First-principles data

DFT (r2SCAN) predicts that wurtzite AlSb (lattice fixed to that of GaSb) has an elastic tensor component C33 of 127.8 GPa, an elastic tensor component C44 of 25.34 GPa, a Hill-averaged Poisson ratio of 0.281, a longitudinal sound velocity vl (polycrystalline) of 4.942 km s⁻¹, a speed of sound (shear waves, polycrystal) of 2.728 km s⁻¹ and an elastic Debye temperature θD of 295.2 K. Experimentally, unstrained AlSb (F-43m) has a Poisson's ratio of 0.268 (isotropic average of measured elastic constants), a longitudinal speed of sound of 4.91 km/s, a transverse speed of sound of 2.84 km/s and a Debye temperature of 292 K (referred to 0 K).

WC gives Ga3SbN4 (Cm) (on the lattice of Ga3AlN4) a CBM effective mass of 0.46 m_0.

revTPSS predicts that monoclinic Hf2WGeO8 (No. 3) (remark: doubtful: it includes the strain energy of another functional's geometry) has a ΔHf of -2.53 eV atom⁻¹.

r2SCAN+rVV10 predicts that orthorhombic Al3As2Sb (No. 44) has a CBM effective mass of 0.32 m_0.

hybrid DFT (HSE06) gives trigonal Rb4TiPtH12 (No. 164) a theoretical minimum vertical band gap of 2.739 eV.

PBE+U predicts that hexagonal Zn4RhFeO7 (No. 194) has a maximum local spin moment of 4.290 μB.

DFT (PBE) predicts that monoclinic Ta2W3NbC6 (No. 8) has an average DOS within approximately ±0.4 eV of the Fermi level of 0.499 states/eV per atom.

DFT (PBEsol) gives trigonal CrMoN2 (No. 156) a volumetric mass density of 6.737 g cm⁻³, a mean nearest-neighbour distance of 1.872 Å, an a-axis length of 2.995 Å, a cell length c of 5.584 Å and a mean distance d_avg of the 4 nearest atoms from the Cr site of 1.834 Å.